Calculated properties

With r2SCAN+D3, we obtain for LaSb3F12 (#160) a magnetization M of 0.00 μ_B/atom. Experimentally, CsSbF6 (R-3) has a volume of 18.62 Å³/atom (diffraction). With PBE0, we obtain for CsSbF6 (#148) a volume of 19.9 Å³ per atom. With DFT (r2SCAN), we obtain for chalcopyrite CuBS2 an E_f of -0.45 eV atom⁻¹. Calculations on SrMnO3 (strontium manganese oxide) (#194) with r2SCAN+U yield a volume of 12.3 Å³ per atom. Calculations on Y2CF2 (P-3m1) with DFT (r2SCAN) yield a volume of 14.7 Å³ per atom. Calculations on Cs3BO3 (#2) (no spin) with DFT-PBE yield a calculated direct band gap of 1.77 eV. With r2SCAN+U, we obtain for BeFe2SCl4 (#141) an E_f of -1.07 eV atom⁻¹. With DFT (r2SCAN), we obtain for the Sc-Ni-Pb compound Sc2Ni2Pb (#127) a magnetization M of 0.00 μ_B/atom. Calculations on C40 TiSi2 with DFT (r2SCAN) yield a magnetization M of 0.00 μ_B/atom. With DFT (r2SCAN), we obtain for RbAg2F7 (rubidium silver fluoride) (#62) a magnetization M of 0.00 μ_B/atom. With r2SCAN+DMFT on the frontier bands at 600 K, we obtain for Y2TcO4 (yttrium technetium oxide) (#64) (bands: r2scan, kelvin: 600) an instantaneous local moment √⟨m_z²⟩ from DMFT for the frontier bands of 2.92 Bohr magnetons. Calculations on Mg2MnWO6 (P-1) with r2SCAN+U yield an E_f of -2.54 eV atom⁻¹. Experiment gives BiI3 (R-3) a smallest direct gap of 1.96 eV (single crystal, spectroscopic ellipsometry). Calculations on rhombohedral BiI3 with hybrid DFT (HSE06) yield a calculated direct band gap of 3.13 eV. With DFT (r2SCAN), we obtain for Li2CoSi3 (P63/mmc) an E_f of -0.30 eV atom⁻¹. Calculations on BaReN3 (barium rhenium nitride) (#63) (no spin) with DFT-PBE yield a calculated density of 6.65 g/cm³ and a cohesive energy Ec of 5.52 eV atom⁻¹. With r2SCAN+rVV10, we obtain for In2ZrI6 (P21/c) a magnetization M of 0.00 μ_B/atom.